Formula & Symmetry & Case & Theory & Remark & Result & observed \\
\hline
VFeCa30O32 & P4/mmm & - & r²SCAN+U & - & bulk modulus 119 GPa & - \\
painite (CaAl9ZrO18B) & - & temperature: 300, mass of: Zr, mass: 178.5 & Boltzmann equation in r²SCAN, with Zr's mass set to 178.5 & - & share of the lattice thermal conductivity that is tunnelling between modes at 300 K by the Boltzmann equation in r2SCAN, with one element's mass changed 19.29 %; share of the heat-carrying phonons' scattering that is by four-phonon collisions at 300 K by the Boltzmann equation in r2SCAN, with one element's mass changed 4.5 %; free path beyond which half of the heat is carried at 300 K by the Boltzmann equation in r2SCAN, with one element's mass changed 25.4 nm; lattice thermal conductivity along a at 300 K by the Boltzmann equation in r2SCAN, with one element's mass changed 4.52 W/(m K); lattice thermal conductivity along b at 300 K by the Boltzmann equation in r2SCAN, with one element's mass changed 4.52 W/(m K); lattice thermal conductivity along c at 300 K by the Boltzmann equation in r2SCAN, with one element's mass changed 7.15 W/(m K) & - \\
scandium monotelluride & Fm-3m & - & r2SCAN & - & net moment 0.00 μB per atom & - \\
Dy3Pd2Ga9 & Immm & - & r2SCAN & 4f moments left out & net moment 0.00 μB per atom & - \\
monoclinic neodymium niobate & - & - & r2SCAN & 4f moments left out & net moment 0.00 μB per atom & - \\
SnZnY & P6_3/mmc & - & r²SCAN+rVV10 & - & plasma frequency along a 4.10 eV; plasma frequency along b 4.10 eV; plasma frequency along c 4.99 eV; highest plasma frequency of any direction 4.99 eV & - \\
Ti8ON3 & C2/m & (2 0 1) slab & r2SCAN & - & work function 4.01 eV & - \\
ScTa3O9 & P21/m & (102) surface & r2SCAN & - & surface energy 1.03 J/m² & - \\
Cs2NaInF6 & Fm-3m & - & r2SCAN & - & net moment 0.00 μB per atom & - \\
V3InO9 & C2/c & - & r²SCAN+U & - & energy of formation -2.25 eV per atom & - \\
magnesium metagermanate ilmenite & - & - & r²SCAN+rVV10 & - & bulk modulus 192 GPa & bulk modulus 187 GPa (ilmenite) \\
Mo4Ta & I4/m & (2 3 1) slab & r2SCAN & - & work function 3.91 eV & - \\
PdK2Se2 & Immm & - & strained cells' levels (r²SCAN, without spin-orbit coupling) & - & holes' deformation potential 1.0 eV & - \\
cesium trivanadate & P2_1/m & - & r²SCAN+rVV10 & - & density 4.03 g/cm³; energy above competing phases -22 meV/atom; cohesive energy 5.76 eV/atom & - \\
CuHf3Si3 & C2/m & - & r2SCAN & - & bulk modulus 163 GPa & - \\
GaPdSr2 & R3m & - & r²SCAN+rVV10 & - & calculated band gap 0.00 eV & - \\